formula & space group & case & theory & remark & result & experimental value \\
\hline
rock-salt KBr & Fm-3m & - & PBEsol & - & polycrystalline P-wave velocity 3.091 km s⁻¹; polycrystalline shear wave velocity 1.711 km s⁻¹; Debye temperature from elastic constants 173.9 K & longitudinal speed of sound = 3.075 km/s (isotropic speed), transverse speed of sound = 1.695 km/s (isotropic speed), Debye temperature = 177 K (calorimetric, low-temperature limit) \\
Ti2Cd & I4/mmm & +1.6% biaxial strain in the (001) plane, other dimensions held & r²SCAN & without LO-TO splitting & highest optical phonon frequency at Γ 273 cm⁻¹ & - \\
metacinnabar (HgS) & - & - & PBEsol & - & V/N 25.5 Å³/atom & volume = 25.05 Å³/atom (diffraction) \\
rutile GeO$_2$ & - & under biaxial strain of +3% in the (001) plane, other dimensions fixed & PBE & - & E(ε) − E(0) 17.61 meV/atom; average in-plane stress (σ$_{xx}$ + σ$_{yy}$)/2 (tensile > 0) 9.321 GPa & - \\
TlYS2 & R-3m & on the lattice of KYS2 & LDA & - & theoretical bandgap energy 1.10 eV & - \\
Mg$_2$Si & Fm$\bar{3}$m, #225 & -0.8% isotropic strain within the (001) plane & r²SCAN+D3(BJ) & - & E(ε) − E(0) 1.308 meV/atom; average in-plane stress (σ$_{xx}$ + σ$_{yy}$)/2 (tensile > 0) -1.214 GPa & - \\
antifluorite K$_2$Te & - & uniaxially strained by +1% along [001] & WC & - & electron effective mass 0.29 m_e & - \\
AlSb & F-43m & +3.6% shear strain between [001] and [110] & HSEsol & - & theoretical bandgap energy 1.53 eV & unstrained AlSb (zincblende, F-43m): band gap = 1.62 eV \\
vacancy-ordered double perovskite SnCs$_2$Cl$_6$ & - & - & r²SCAN & - & formation energy from the elements -1.78 eV atom⁻¹ & - \\
θ-TaN & - & uniaxially strained by +1.5% along [1$\bar{1}$00] & PET-OMat-S (machine-learned potential) & without LO-TO splitting & highest optical phonon frequency at Γ 523 cm⁻¹ & - \\
AlBN$_2$ & R3m, #160 & -1.5% isotropic strain within the (0001) plane & PBEsol & - & polycrystalline shear wave velocity 6.651 km s⁻¹; Debye temperature from elastic constants 1104 K & - \\
half-Heusler NiHfSi & - & - & SCAN & - & electron effective mass 0.64 m_e & - \\